First-principles data

Y6CSe5 (space group C2/m) was studied in PBEsol, where its density of states within about 0.4 eV of the Fermi level equals 0.394 states/eV per atom. Within WC, potassium substituting for lanthanum (K_La) (next to 1 Bi, 3 Sb and 2 Te) in La₆BiSb₃Te₂ (space group P1̄) (substitution level 1/18) is found to have a density of states within about 0.4 eV of the Fermi level of 0.339 states/eV per atom. Bismuth substituting for yttrium (Bi_Y) (12-fold site) in Y₈Te (space group P6̄2m) (substitution level 1/24) was studied in r2SCAN, where its density of states within about 0.4 eV of the Fermi level equals 1.085 states/eV per atom. Within PBEsol, Ba₄GaO (space group Pmn2₁) is found to have a density of states within about 0.4 eV of the Fermi level of 0.933 states/eV per atom. Within PBEsol, a neutral lanthanum-on-yttrium antisite defect (La_Y) in La₃Y₂Sn₃ (space group P6₃/mcm) (32 atoms per supercell) is found to have a density of states within about 0.4 eV of the Fermi level of 1.028 states/eV per atom. Within TM, Y2Pt6P (space group C2/m) is found to have a density of states within about 0.4 eV of the Fermi level of 0.380 states/eV per atom. Within r2SCAN, F substituting for N in La3B2N4 (space group Immm) (1 in 16) is found to have a density of states within about 0.4 eV of the Fermi level of 0.160 states/eV per atom. A neutral Rh-on-Mg antisite in MgLaRh4 (space group F-43m) (24-atom cell) was studied in PBEsol, where its density of states within about 0.4 eV of the Fermi level equals 1.187 states/eV per atom. Within MGGAC, a neutral cobalt-on-niobium antisite defect (Co_Nb) (next to 5 Al, 7 Co and 4 Nb) in NbCoAl (space group Amm2) (36 atoms per supercell) is found to have a density of states within about 0.4 eV of the Fermi level of 0.666 states/eV per atom, a spin polarisation near the Fermi level of -15.09 %, a net spin moment of the cell of 20.9 μB and a largest spin moment on one atom of 1.766 μB. Within r2SCAN+SOC, a neutral tungsten monovacancy (V_W) (site 1 of 2) in NbW₂MoSe₈ (space group Cm) (24 atoms per supercell) is found to have a density of states within about 0.4 eV of the Fermi level of 0.150 states/eV per atom. S substituting for N (next to 6 Ti) in HfTi2N3 (space group P4/nmm) (1 in 24) was studied in LDA, where its density of states within about 0.4 eV of the Fermi level equals 0.391 states/eV per atom. La₂Au₃Cu (space group Pmm2) was studied in PBEsol, where its density of states within about 0.4 eV of the Fermi level equals 0.691 states/eV per atom. Within r2SCAN, La2Ni7 (space group R-3m) is found to have a density of states within about 0.4 eV of the Fermi level of 0.800 states/eV per atom, a spin polarisation near the Fermi level of -31.85 % and a largest spin moment on one atom of 0.449 μB. As measured, La2Ni7 (hexagonal Ce2Ni7 type, P63/mmc) has an ordered moment of 0.08 μB (powder, for Ni, magnetization curves). Within r2SCAN, UReO₆ (space group P4/mmm) is found to have a density of states within about 0.4 eV of the Fermi level of 0.585 states/eV per atom and an energy of mixing from UO3 and ReO3 in the Pm-3m structure of 140.6 meV/atom. Within HSE12s, PtCu₆ (space group R3̄) is found to have a density of states within about 0.4 eV of the Fermi level of 0.217 states/eV per atom. Sc2FeRuCo4C2 (space group I4/mmm) was studied in r2SCAN, where its density of states within about 0.4 eV of the Fermi level equals 0.494 states/eV per atom, its spin polarisation near the Fermi level equals 0.13 %, its shear modulus (Hill average) equals 87.56 GPa, its Young's modulus (Hill average) equals 229.3 GPa, its largest spin moment on one atom equals 1.851 μB and its energy of mixing from ScRuCo2C and ScFeCo2C in the P4/mmm structure equals -14.07 meV/atom. ZrTaIr₂Si₂ (space group P2₁/m) was studied in HSE06, where its density of states within about 0.4 eV of the Fermi level equals 0.362 states/eV per atom. The neutral zirconium self-interstitial (Zrᵢ) in Zr₂C (space group P3̄m1) (27 atoms per supercell) was studied in HISS, where its density of states within about 0.4 eV of the Fermi level equals 0.601 states/eV per atom. Within r2SCAN+SOC, ZrPd₆Si₄ (space group P6̄m2) is found to have a density of states within about 0.4 eV of the Fermi level of 0.377 states/eV per atom. Within PBEsol+SOC, ruthenium substituting for indium (Ru_In) in L12 Ni₃In (25% Ru doping) is found to have a density of states within about 0.4 eV of the Fermi level of 1.186 states/eV per atom, a net spin moment of the cell of 2.683 μB, a largest spin moment on one atom of 0.738 μB and a largest orbital moment on one atom, in size of 0.014 μB. Within PBEsol, silver substituting for calcium (Ag_Ca) in Ca₂Cu₃O₅ (space group Cmmm) (substitution level 1/8) is found to have a density of states within about 0.4 eV of the Fermi level of 0.298 states/eV per atom. Within optB88-vdW, lutetium substituting for tin (Lu_Sn) in A15 Ta₃Sn (substitution level 1/8) is found to have a density of states within about 0.4 eV of the Fermi level of 0.952 states/eV per atom. L10 NiFe was studied in r2SCAN, where its density of states within about 0.4 eV of the Fermi level equals 0.627 states/eV per atom, its spin polarisation near the Fermi level equals -57.16 % and its largest spin moment on one atom equals 2.955 μB. In experiments on NiFe (alloy, Fm-3m), the ordered moment is 2.6 μB (for Fe, neutron diffuse scattering). Within HSE06, La₆As₂SbBi₃ (space group C2/m) is found to have a density of states within about 0.4 eV of the Fermi level of 0.105 states/eV per atom. Lithium substituting for copper (Li_Cu) (4-fold site) in La₂PdCu₃As₄ (space group C222) (substitution level 1/9) was studied in PBEsol, where its density of states within about 0.4 eV of the Fermi level equals 0.301 states/eV per atom. Within PBEsol, ZrTiPd (space group P4/mmm) is found to have a density of states within about 0.4 eV of the Fermi level of 0.792 states/eV per atom. A neutral Ag vacancy in CaLa2Ag6 (space group P6/mmm) (27-atom cell) was studied in PBEsol, where its density of states within about 0.4 eV of the Fermi level equals 0.718 states/eV per atom. Within HSE06, tantalum substituting for niobium (Ta_Nb) (site 1 of 3) in Nb₃V₂CN₄ (space group P3m1) (substitution level 1/12) is found to have a density of states within about 0.4 eV of the Fermi level of 0.279 states/eV per atom. Within r2SCAN, Pd5Zn (space group C2/m) is found to have a density of states within about 0.4 eV of the Fermi level of 1.096 states/eV per atom, a shear modulus (Hill average) of 47.57 GPa, a Young's modulus (Hill average) of 130.9 GPa, a Poisson's ratio (Hill average) of 0.376, a longitudinal speed of sound in a polycrystal of 4.608 km/s and a transverse speed of sound in a polycrystal of 2.053 km/s. Within HSE06, W₂Al₃Ge (space group Amm2) is found to have a density of states within about 0.4 eV of the Fermi level of 0.480 states/eV per atom. Ga substituting for Ge in HfGeS (space group P4/nmm) (1 in 8) was studied in PBEsol, where its density of states within about 0.4 eV of the Fermi level equals 0.168 states/eV per atom. Within HSE06, Ta4W3Ru (space group Pmmm) is found to have a density of states within about 0.4 eV of the Fermi level of 0.406 states/eV per atom.